DFT results

| Formula | Symmetry | Case | Theory | Volume per atom [Å³/atom] | measured |
|---|---|---|---|---|---|
| Be4Se3S | Amm2 | - | r2SCAN-L | 17 | - |
| Cd2Te5Zn3 | I-4m2, No. 119 | - | DFT (LDA) | 29 | - |
| Sr2MgTeO6 | C2/m | - | optPBE-vdW | 13 | - |
| Cu2MnSe4Si | I-42m, No. 121 | +0.8% biaxial strain in the (001) plane | SevenNet-0 (machine-learned potential) | 22 | - |
| HgO (mercury(II) oxide) | P63mc, No. 186 | - | DFT-r2SCAN | 17 | HgO (Imm2): volume 16.13 Å³/atom (diffraction) |
| AgHgNaSeSiTe3 | P1, No. 1 | - | DFT-r2SCAN | 31 | - |
| B2 InPd | - | +2% biaxial strain in the (111) plane | WC | 18 | - |
| CoCr2O6Sn | R3, No. 146 | - | HISS | 10 | - |